GGA-PBE run on InPS4 (I-4) finished: mean atomic volume = 26 Å^3/atom [experiment: volume = 23.87 Å³/atom (diffraction)]
GGA-PBEsol run on C1 Ge1 Hf1 Sn1 (R3m, No. 160) finished: mean atomic volume = 19 Å^3/atom